Calculated properties

compound	symmetry	case	experimental value	method	remark	energy of formation [eV/atom]
In₃SbTe₆	-	2D slab	-	PET-MAD-S 1.6+D3(BJ) (machine-learned potential)	-	-0.28
HfZr₂VN₂	Amm2, #38	-	-	DFT (PBE)	doubtful: it includes the strain energy of another functional's geometry	-1.12
cubic GaP	-	-	formation enthalpy = -24.9 kcal/mol (sphalerite, 298 K, from cell with black phosphorus, emf)	PBE+D3	-	-0.43
La2FeAlO6	P4/mmm	-	-	DFT (PBE)	-	-2.81
Na2AgAl3O6	C2/c	-	-	DFT (PBEsol)	-	-2.33
TaB₂	P6₃/mmc, #194	-	TaB2 (hexagonal, P6/mmm): formation enthalpy = -209.3 kJ/mol	DFT (PBE)	-	-0.67
ordered GeSe₀.₇₅S₀.₂₅	Pc, #7	-	-	DFT-LDA	-	-0.26
Sc5Al2Sb7	C2/m	-	-	r2SCAN meta-GGA	-	-0.71
Pt₄S₂Se₃Te₃	P3m1, #156	-	-	vdW-DF-cx	-	-0.34
Ba2RuNbO6	Fm-3m	-	-	revPBE	-	-2.46
Rb4PCl	P-6m2	-	-	DFT (PBEsol)	-	-0.70
ordered CdSe₀.₅Te₀.₅	Amm2, #38	-	-	DFT (PBEsol)	doubtful: it includes the strain energy of another functional's geometry	-0.31
MgCd₂Te₃	P3m1, #156	-	-	DFT (PBEsol)	-	-0.53
ordered Sn₁.₅Si₁.₅Pb₂	Cm, #8	-	-	DFT (PBEsol)	-	0.26
Ce₂HfO₆	P3̄m1, #164	-	-	optB88-vdW	doubtful: it includes the strain energy of another functional's geometry	-3.75
Cu3Au-type VPt₃	-	-	VPt3 (I4/mmm): formation enthalpy = -110 kJ/mol, or -0.284 eV/atom (direct synthesis calorimetry at 1473 K)	SevenNet-l3i5 (machine-learned potential)	-	-0.45
AlTaO₄	P6̄m2, #187	-	-	MACE-MPA-0 (machine-learned potential)	doubtful: it includes the strain energy of another functional's geometry	-2.17
Ba₂ZrMnO₆	Fm3̄m, #225	-	-	PBE+U	-	-3.10
Ga5AlN6	Cm	-	-	PET-OMat-S (machine-learned potential)	-	-0.67
Ba₂CaSn₃O₉	P4/mmm, #123	-	-	DFT-LDA	doubtful: it includes the strain energy of another functional's geometry	-2.50
Ti2SSe3	P3m1	-	-	PET-OMat-S (machine-learned potential)	doubtful: it includes the strain energy of another functional's geometry	-1.01
BeCd₂HgTe₄	Pmm2, #25	-	-	DFT (PBEsol)	-	-0.28
CoPt2NiSi4	Pm	-	-	SevenNet-0 (machine-learned potential)	-	-0.63
Al₂B₃N₄P	Imm2, #44	-	-	DFT (PBE)	-	-0.75
Ge₂SiN₄	Pm, #6	-	-	r2SCAN meta-GGA	-	-0.54
fluorite ZrO₂	-	-	ZrO2 (baddeleyite, P21/c): formation enthalpy = -258.2 kcal/mol	SevenNet-l3i5 (machine-learned potential)	-	-3.28
LiGaSe₂	Ama2, #40	-	-	DFT (PBE)	-	-0.87
Ba₃HfNb₂O₉	P4/mmm, #123	-	-	DFT-LDA	doubtful: it includes the strain energy of another functional's geometry	-3.53
Nb₃S₄Se₂	-	2D slab	-	DFT (PBE)	-	-1.03
ThCu2	P6/mmm	-	-	MACE-MPA-0 (machine-learned potential)	-	-0.21
CoCu	P-3m1	-	-	DFT (PBE)	-	0.06
Rb₂TaNbO₆	Pmm2, #25	-	-	LAK	doubtful: it includes the strain energy of another functional's geometry	-2.82